PtRuCo2Si8 (No. 25) by PBE -> a 3.835 angstrom, cell parameter along the b axis 5.678 angstrom, lattice constant c 7.852 angstrom, calculated density 6.203 g/cm3, mean nearest-neighbour (NN) spacing 2.344 angstrom
ordered Ge0.375Si0.625 (No. 35), pressurized to 2 GPa by Tersoff (force field) -> V/N 20.5 Å³/atom
Cd3F2Br2Cl2 (No. 69), +1% uniaxial deformation along [001], cell otherwise fixed by LDA (remark: doubtful) -> mh* (harmonic average over directions) 0.691 mₑ
ordered Zr0.25Ti0.75O2 (No. 71) by B3LYP -> calculated direct gap Eg,dir 3.929 eV
BiTiO3 (Pm-3m), at 6 GPa by PBEsol -> V/N 11.7 Å³/atom
Mg2Hg2SeTe3 (Pm) by SevenNet-0 (machine-learned potential) -> GH 10.61 GPa, VRH Young's modulus 29.03 GPa
Ge3Si (R3m), -2.25% biaxial strain in the (0001) plane, other dimensions held by PET-OMat-S (machine-learned potential) -> lowest zone-center optical phonon frequency (negative if imaginary) 63.62 1/cm
MoW2Ge2Si4 (No. 8), -3% [010] uniaxial strain by MACE-MPA-0 (machine-learned potential) -> ΔE vs. the undeformed cell 15.27 meV per atom, axial stress under uniaxial loading (tensile positive) -11.32 GPa
PbCl2 (plumbous chloride) (No. 225) by PBEsol (remark: doubtful) -> electron effective mass m* 0.45 mₑ
Ta2Hf3Si (P63/mmc) by PBEsol -> ΔHf 0.05 eV/atom
ZrNI (R-3m), -1% biaxial strain in the (0001) plane by PBE+D3(BJ) -> electron effective mass m* 0.87 mₑ
rock-salt InAs (Fm-3m) by revPBE+D3(BJ) -> V/N 22.3 Å³/atom [experiment: InAs (F-43m): volume = 27.79 Å³/atom (diffraction)]
CoMnSc (No. 74), +3.38% shear, axes [010] and [001] by r2SCAN (remark: not the ground state) -> total magnetic moment per atom 0.82 Bohr magnetons per atom
GaNaS2 (No. 187) by PBE+D3(BJ) (remark: doubtful) -> V/N 23.9 Å³/atom
GeSi3O8 (C2) by LDA -> calculated density 2.881 g/cm3, mean nearest-neighbour (NN) spacing 1.623 angstrom, a 6.946 angstrom, cell parameter along the b axis 6.934 angstrom, lattice constant c 6.817 angstrom, conventional unit cell angle β 90.22 °
MoGdO4F (No. 14) by PBE+U -> V/N 14.9 Å³/atom
PbSiGe2 (P3m1), at 4.5 GPa by PW91 -> electronic density of states at the Fermi level N(EF) 0.213 states/eV per atom, mean Fermi speed 4.533 10⁵ m/s
Al4TeSe2S (No. 156), +1.6% uniaxial deformation along [1-100], cell otherwise fixed by SevenNet-l3i5+D3(BJ) (machine-learned potential) -> ΔE vs. the undeformed cell 1.487 meV per atom, axial stress under uniaxial loading (tensile positive) 1.123 GPa
V2CdZnO7 (No. 12), C2 configuration, 67% heteroatomic pairs by WC (remark: doubtful: it includes the strain energy of another functional's geometry) -> energy relative to the C2 ordering with 100% unlike pairs -2.855 meV per atom
ordered Sn0.5Ge0.5Se (No. 166) by r2SCAN -> ΔHf -0.26 eV/atom
CoNi3Si4 (R3), +2% uniaxial strain along [0001], other dimensions held by LDA -> density of states within about 0.2 eV of the Fermi energy 0.289 states/eV per atom, ΔE vs. the undeformed cell 4.509 meV per atom, axial stress under uniaxial loading (tensile positive) 6.459 GPa
ReSTe, 2D sheet by PBEsol -> density of states within about 0.2 eV of the Fermi energy 0.745 states/eV per atom
Al2In2Sr (No. 44) by PBEsol -> ΔHf -0.24 eV/atom
ZnCd2SeTe2 (No. 156), ε_biax = -0.8% in the (10-10) plane by PBE (remark: doubtful: it includes the strain energy of another functional's geometry) -> ΔE vs. the undeformed cell 4.219 meV per atom